hybrid DFT (HSE06) run on MgBeGeSe4 (I-4) finished: theoretical E_gap = 2.61 eV
HSE06 with spin-orbit coupling run on Li2CuAlAs2 (Ibam, #72) finished: theoretical E_gap = 1.13 eV
an optimally tuned hybrid with spin-orbit coupling run on Rb2Hg3Sn2F12 (C2/m, #12) finished: theoretical E_gap = 4.53 eV
DFT (r2SCAN) run on LiBe3AlS5 (Pna21, #33) finished: theoretical E_gap = 4.35 eV
vdW-DF-cx run on K7O2Br3 (I4/mmm, #139) finished: theoretical E_gap = 1.09 eV
hybrid DFT (HSE06) run on CsNa(IO3)2 (R3, #146) finished: theoretical E_gap = 4.66 eV
hybrid DFT (HSE06) run on RbSrBi (P4/nmm, #129) finished: theoretical E_gap = 1.26 eV
hybrid DFT (HSE06) run on TlBiF4 (Immm, #71) finished: theoretical E_gap = 4.33 eV
DFT (r2SCAN) run on BaMgSn3 (I4mm, #107) finished: theoretical E_gap = 0.00 eV
hybrid DFT (HSE06) run on CsSrHTe (P-6m2, #187) finished: theoretical E_gap = 2.80 eV
hybrid DFT (HSE06) run on Li3CuCl4 (Pm-3m, #221) finished: theoretical E_gap = 2.71 eV
DFT (r2SCAN) run on NaGdNiH6 (F-43m) finished: theoretical E_gap = 0.00 eV
HSE06+D3 run on KTaTe2 (P63/mmc, #194) finished: theoretical E_gap = 1.05 eV
G0W0 with spin-orbit coupling run on thallium(I) phosphate (P63, #173) finished: theoretical E_gap = 4.25 eV
r²SCAN+rVV10 run on Rb2LiSbCl6 (Fm-3m, #225) finished: theoretical E_gap = 3.22 eV
hybrid DFT (HSE06) run on NaAcO2 (I41/amd, #141) finished: theoretical E_gap = 3.53 eV
hybrid DFT (HSE06) run on Ga4SbAs2P (I-42m, #121) finished: theoretical E_gap = 1.26 eV
r²SCAN+rVV10 run on Hg2CdSe (P4/mmm, #123) finished: theoretical E_gap = 0.00 eV
GW (G₀W₀@r²SCAN) run on KMgAs (P4/nmm, #129), start: r²SCAN finished: theoretical E_gap = 2.51 eV
DFT (r2SCAN) run on Zr3Cd (P4/mmm) finished: theoretical E_gap = 0.00 eV
hybrid DFT (HSE06) run on potassium tellurite (P-3, #147) finished: theoretical E_gap = 4.76 eV
DFT (r2SCAN) run on GaPH2I2 (C2221, #20) finished: theoretical E_gap = 3.07 eV
HSE06 with spin-orbit coupling run on defect chalcopyrite CdAl2Te4 finished: theoretical E_gap = 2.28 eV
hybrid DFT (HSE06) run on Li5Nb5W3O24 (R3) finished: theoretical E_gap = 4.52 eV
hybrid DFT (HSE06) run on KB3N3F (P-6, #174) finished: theoretical E_gap = 6.00 eV
hybrid DFT (HSE06) run on KBe2Br3Cl2 (C2, #5) finished: theoretical E_gap = 6.30 eV
r²SCAN+rVV10 run on NaMgBi (Pnma, #62) finished: theoretical E_gap = 0.64 eV
hybrid DFT (HSE06) run on Cs2TiO3 (Cmce) finished: theoretical E_gap = 5.64 eV
DFT (r2SCAN) run on SbF3 (Cmc21) finished: theoretical E_gap = 3.93 eV [experimental value: SbF3 (Ama2): optical gap 4.3 eV (UV-vis-NIR absorption edge)]
hybrid DFT (HSE06) run on K2Ta2WO9 (P3, #143) finished: theoretical E_gap = 3.57 eV
hybrid DFT (HSE06) run on Li3ClF6 (Cm, #8) finished: theoretical E_gap = 5.78 eV
GW (G₀W₀@r²SCAN) run on TeSe5 (P2, #3), start: r²SCAN finished: theoretical E_gap = 0.82 eV